{"formula": "tetragonal AlInIr2", "sg": "P4/mmm", "xc": "MS-PBEl", "calculated bandgap [eV]": 0.00}
{"formula": "monoclinic BiGeSeTe2", "sg": "C2", "xc": "rVV10", "calculated bandgap [eV]": 0.00}
{"formula": "rhombohedral Au3Bi2KRb2", "sg": "R-3m", "case": "under 2 GPa", "xc": "HSE", "calculated bandgap [eV]": 1.31}
{"formula": "stibnite antimony trisulfide", "case": "+2% axial strain in the [001] direction", "xc": "rVV10", "calculated bandgap [eV]": 1.26, "experimental value": "unstrained Sb2S3 (Pnma): band gap = 1.7 eV (0 K)"}
{"formula": "rhombohedral Be2Mg2Se3Te", "sg": "R3m", "case": "+2% axial strain in the [1-100] direction", "xc": "HSE", "calculated bandgap [eV]": 1.95}
{"formula": "monoclinic Br4HgPbTl2", "sg": "C2/m", "case": "(010) biaxial strain, ε∥ = -2.25%, ε⊥ = 0", "xc": "LAK", "calculated bandgap [eV]": 2.30}
{"formula": "orthorhombic B4Cl3FSe4", "sg": "Amm2", "xc": "HSE06+D3", "calculated bandgap [eV]": 2.93}
{"formula": "monoclinic GeHf", "sg": "P21/m", "xc": "r²SCAN", "calculated bandgap [eV]": 0.00, "experimental value": "GeHf (Pnma): band gap = 0 eV (metallic, no gap)"}
{"formula": "monoclinic H2S3SeY2", "sg": "Pm", "case": "-0.75% axial strain in the [010] direction", "xc": "vdW-DF3-opt1", "calculated bandgap [eV]": 1.77}
{"formula": "BaPtZn2Si", "sg": "I4mm", "case": "on the lattice of BaPtZn2Ge", "xc": "HSEsol", "calculated bandgap [eV]": 0.00}
{"formula": "trigonal CaMg2Sb2", "sg": "P-3m1", "case": "under 4 GPa", "xc": "GLLB-SC", "calculated bandgap [eV]": 1.44}
{"formula": "WSe3", "sg": "Pm-3m", "xc": "HSE", "calculated bandgap [eV]": 0.00}
{"formula": "tetragonal CoGa2LaZn", "sg": "I-4m2", "xc": "HSE", "calculated bandgap [eV]": 0.00}
{"formula": "rhombohedral Al6BP7", "sg": "R3m", "xc": "HSE", "calculated bandgap [eV]": 1.82}
{"formula": "triclinic Hg2MgPbSTe3", "sg": "P1", "xc": "HSE", "calculated bandgap [eV]": 1.50}
{"formula": "Ag7Pt", "sg": "Fm-3m", "xc": "LDA+SOC", "calculated bandgap [eV]": 0.00}
{"formula": "monoclinic Ca3O8Sn2Sr", "sg": "Pm", "xc": "GW (G0W0 from HSE06)", "calculated bandgap [eV]": 5.12}
{"formula": "orthorhombic Hg2PbTe4Zn", "sg": "Pmm2", "xc": "r²SCAN", "calculated bandgap [eV]": 0.38}
{"formula": "Y3Au2Ga", "sg": "P4/mmm", "case": "-0.75% uniaxial strain along [100]", "xc": "HSE12s+SOC", "calculated bandgap [eV]": 0.00}
{"formula": "NaGeSb", "sg": "P3m1", "xc": "HSE", "calculated bandgap [eV]": 0.44}
{"formula": "cubic Au7Si", "sg": "Fm-3m", "xc": "HSE", "calculated bandgap [eV]": 0.00}
{"formula": "hexagonal Br2HSc", "sg": "P63/mmc", "case": "lattice parameters set to LuHBr2 values", "xc": "rev-vdW-DF2+U+SOC", "calculated bandgap [eV]": 2.36}
{"formula": "triclinic Br2NbSe2", "sg": "P-1", "xc": "DD-PBE0", "calculated bandgap [eV]": 2.02}
{"formula": "tetragonal CrIrTa2", "sg": "P4/mmm", "case": "under 8 GPa", "xc": "TPSS", "calculated bandgap [eV]": 0.00}